First-principles data

We ran HSEsol on MnP-type WP (ε_[100] = -1%, uniaxial) and found that its theoretical band gap is 0.00 eV. In the lab, unstrained WP (B31, Pnma) shows a band gap of 0 eV (a metal, no gap).

We ran HSEsol on monoclinic Cu2S [C2/m, #12] and found that its theoretical band gap is 0.55 eV. As measured, Cu2S (P21/c) has a band gap of 1.2 eV (p-type).

We ran hybrid DFT (HSE06) on rhombohedral Zr2VAl3 [R-3m, #166] and found that its theoretical band gap is 0.00 eV.

We ran mBEEF on tetragonal Sr2Se3 [I41md, #109] and found that its theoretical band gap is 1.05 eV.

When tetragonal SrNiZnAl2 [I4mm, #107] is calculated with PBEsol+DMFT, the theoretical band gap is 0.00 eV.

When tetragonal BaSb2O6 [P4/mmm, #123] ((001) biaxial strain, ε∥ = +2%, ε⊥ = 0) is calculated with MS1, the theoretical band gap is 0.00 eV.

We ran hybrid DFT (HSE06) on tetragonal BaPb3O4 [I4mm, #107] (ε_[100] = +0.75%, uniaxial) and found that its theoretical band gap is 2.75 eV.

We ran DFT-PBEsol on rhombohedral PbSnO3 [R-3, #148] (external pressure of 6 GPa) and found that its theoretical band gap is 2.14 eV. Experimentally, PbSnO3 (Fd-3m) at ambient pressure has a band gap of 2.8 eV (powder, UV-vis diffuse reflectance).

When monoclinic HfSnPt2Se8 [P2/m, #10] (ε_[100] = +1.2%, uniaxial) is calculated with r2SCAN+rVV10, the theoretical band gap is 0.42 eV.

We ran vdW-DF-cx on Ti2WMoS2Se6 [Pmm2] (+2% biaxial strain in the (010) plane) and found that its theoretical band gap is 0.00 eV.

When La6CoO12 [R-3] is calculated with hybrid DFT (HSE06), the theoretical band gap is 1.36 eV.

We ran PBEsol+D3(BJ) on tetragonal Ga2AlNP2 [I-4m2, #119] and found that its theoretical band gap is 0.64 eV.

When tetragonal Mg2Y3Lu [P4/mmm, #123] is calculated with DFT (r2SCAN), the theoretical band gap is 0.00 eV.

We ran DFT (LDA) on monoclinic ordered Cs1.5Rb0.5AuAs0.5P0.5 [Pm, #6] (same cell size and shape as Cs3KAu2AsP) and found that its theoretical band gap is 0.49 eV.

When monoclinic ordered Ga0.4Al0.6Sb [Cm, #8] is calculated with DD-RSH-CAM, the theoretical band gap is 1.32 eV.

We ran HSE12s on FeSi-type RuGe (ε_[111] = +1%, uniaxial) and found that its theoretical band gap is 0.60 eV. When unstrained RuGe (B20 cubic, P213) is measured, the band gap is 0.15 eV (ceramic, electrical resistivity).